Computed values

At the r²SCAN level, the (21-31) facet of La3MgAlS7 (P63, No. 173) shows a surface energy of 0.77 J/m2.
According to r²SCAN, TlNdTe2 (R-3m, No. 166) has an electronic permittivity by r2SCAN of 9.11.
At the r2SCAN+rVV10 level, the (010) facet of Mg2Cd2Te3Se (Cm, No. 8) shows a surface energy of 0.44 J/m2.
Experimentally, CrB2 (P6/mmm) has a shear modulus of 175 GPa (single crystal, 300 K, rectangular parallelepiped resonance) and a Young's modulus of 540 GPa. According to r²SCAN, CrB2 (chromium diboride) (R-3m, No. 166) has a shear modulus of 251 GPa and a Young's modulus of 582 GPa.
According to r²SCAN, the (110) facet of CsGaS2-mC16 has a surface energy of 0.13 J/m2.
At the r²SCAN level, the (110) facet of inverse spinel nickel ferrite (Imma, No. 74) (remark: may be polar) shows a surface energy of 1.51 J/m2.
According to RPBE, the (01-12) facet of Ta5Ga2C3 (R-3m, No. 166) has an adsorption energy of CO by RPBE of -1.338 eV.
At the r²SCAN level, Zr3Ni4Si4 (Immm, No. 71) shows a density of 6.62 g/cm³, an energy above competing phases of -19 meV/atom, a cohesive energy of 5.85 eV/atom and a states at Fermi level of 0.20 per eV per atom.
According to r²SCAN, the (100) facet of monoclinic gallium oxide has an ionization energy of 7.31 eV.
According to r²SCAN, a neutral vacancy on the N sublattice (V_N) in Zr4GaN2 (Cmcm, No. 63) has a change of the net moment by a vacancy of 0.00 μB.
In experiments on ZnSiAs2 (I-42d), the formation enthalpy is -92.9 kJ/mol. At the HSE level, chalcopyrite ZnSiAs2 (I-42d) shows a formation energy of -0.27 eV/atom.
At the r²SCAN level, the (103) facet of Nb12InSn3 (Pmmm, No. 47) shows a surface energy of 2.10 J/m2.